Computed values

We ran hybrid DFT (HSE06) on barium praseodymium indium selenide (Ba2PrInSe5) [#36] (remark: without spin-orbit coupling) and found that its assured electron complexity factor (HSE06) is 1, its assured conduction-band density of states effective mass at the HSE06 level is 0.26 m_e and its minimum vertical separation between the two lowest conduction bands near the CBM (HSE06, up to 5 eV) is 0.50 eV.
We ran AMSET, without screening, in r²SCAN with spin-orbit coupling on cinnabar-type HgSe [P3221] (temperature: 600, carriers: electrons, doping: 19) and found that its electron mobility at 600 K (AMSET) is 24 cm² V⁻¹ s⁻¹, its AMSET thermopower at n = 10¹⁹ cm⁻³ and T = 600 K is -305 μV K⁻¹ and its peak n-type thermoelectric power factor S²σ at 600 K from AMSET is 7.1 μW/(cm K²).
We ran DFT (r2SCAN) on calcium ferrite-type MgAl2O4 [#62] and found that its ρ_calc is 3.95 g/cm3, its formation energy with respect to competing phases is 90 meV atom⁻¹ and its E_coh per atom is 6.06 eV per atom. In experiments on MgAl2O4 (Fd-3m), the density is 3.58 g/cm³ (293 K) and the cohesive energy is 6.101 eV per atom.
When pseudobrookite-type CoTi2O5 is calculated with Meep, on r²SCAN+U with the gap of HSE06, the wire-grid PER at 365 nm is 0.5 dB and the transmittance of the wire-grid polariser at a wavelength of 365 nm is 96 %.
When silver cadmium fluoride (AgCdF3) [#161] is calculated with r²SCAN+rVV10, the average volume per atom is 14.5 Å³/atom.
We ran r²SCAN+rVV10 on rubidium lead oxide (Rb2PbO3) [#36] and found that its average volume per atom is 20.0 Å³/atom. Experimentally, it has a volume of 20.34 Å³/atom (diffraction).
When lithium uranium oxide (Li3UO4) [#139] is calculated with r²SCAN+U, the B0 is 104 GPa.
When ZnInPSe [R3m] is calculated with r²SCAN's bands fitted to HSE06's (with spin-orbit coupling), the input bandgap (HSE06+SOC) is 1.65 eV.
We ran DFT (r2SCAN) on V2SiC [#194] and found that its ħω_p (r²SCAN) is 3.47 eV, its r2SCAN resistivity of a square wire of width 8 nm at 300 K is 41.7 μΩ-cm, its phonon-limited resistivity at 77 K from the Ziman formula (r2SCAN) is 1.51 μΩ-cm, its Drude mean free time of electrons at 300 K from the r2SCAN functional is 18.3 fs, its temperature coefficient of the phonon-limited resistivity at 300 K is 0.466 % per K and its resistivity anisotropy ρ_max/ρ_min (r2SCAN) is 1.10.
When Cd4ZnSe5 [R3m] is calculated with Boltzmann transport with scattering in proportion to the density of states (r²SCAN's bands fitted to HSE06's, with spin-orbit coupling), the Seebeck coefficient at 600 K and a hole concentration of 10²¹ cm⁻³ with a scattering rate proportional to the density of states is 37 μV K⁻¹.
When Cu2MgSiTe4 [#121] is calculated with Boltzmann equation in r²SCAN+rVV10, the relative coherence contribution to the lattice thermal conductivity at 300 K (BTE, r2SCAN) is 1.12 %, the max/min LTC anisotropy at 300 K (DFT-r2SCAN + BTE) is 1.26, the lattice thermal conductivity along the least conductive direction at 300 K (dispersion-corrected r2SCAN) is 5.19 W/mK, the mean fractional phonon linewidth at T = 300 K from r²SCAN Boltzmann transport calculations is 1.26 % and the average κL at 300 K (BTE, r2SCAN) is 6.08 W/mK.
We ran DFT (r2SCAN) on CdSnAsP(001) [#24] (alternate slab termination) (remark: may be polar) and found that its surface formation energy is 1.06 J/m².